Computed values

Formula	Symmetry	Case	experiment	Functional	Cell volume per atom [Å³ per atom]
zinc-blende CdS	F-43m	-	volume 24.81 Å³/atom (diffraction)	MACE-MPA-0+D3(BJ) (machine-learned potential)	25.3
α-Sn	Fd-3m	-3% biaxial strain in the (001) plane	unstrained Sn (Fd-3m): volume 34.19 Å³/atom (diffraction)	LDA	33.3
Ir	-	under 12 GPa	Ir (Fm-3m) at ambient pressure: volume 14.15 Å³/atom (diffraction)	GFN1-xTB (tight binding)	14.5
wurtzite CuI	P63mc, No. 186	-	volume 28.51 Å³/atom (diffraction)	PW91	28.3
OsO2	P42/mnm	-	volume 10.75 Å³/atom (diffraction)	MACE-MPA-0 (machine-learned potential)	10.9
ordered In0.5Ga0.5N	P3m1, No. 156	-	-	PET-MAD-S 1.6 (machine-learned potential)	13.4
Ag3In	P-3m1, No. 164	-	Ag3In (Pm-3m): volume 17.79 Å³/atom (diffraction)	optB86b-vdW	18.8
hcp Cd	-	-	volume 21.59 Å³/atom (diffraction)	PBE+D4	21.3
KCuTe	P4/nmm	-	KCuTe (P63/mmc): volume 28.57 Å³/atom (diffraction)	PBEsol	26.3
half-Heusler LiAlSi	-	under 2.5 GPa	LiAlSi (F-43m) at ambient pressure: volume 17.38 Å³/atom (diffraction)	PBEsol	16.6
Ru2CuAl	I-4m2, No. 119	-	-	SevenNet-l3i5 (machine-learned potential)	13.6
rocksalt ScN	Fm-3m, No. 225	under 4 GPa	ScN (Fm-3m) at ambient pressure: volume 10.94 Å³/atom (diffraction)	PET-OMat-S (machine-learned potential)	11.3
MgLi2In	Fm-3m, No. 225	-	-	LDA	17.3
Nb2CGa MAX phase	-	-	-	PBEsol	14.2
In2AlP2Sb	I-4m2, No. 119	-	-	PBEsol	26.2
CdI2-type PdTe2	-	-2.4% isotropic strain within the (0001) plane	unstrained PdTe2 (P-3m1): volume 23.90 Å³/atom (113 K, diffraction)	RPBE	25.4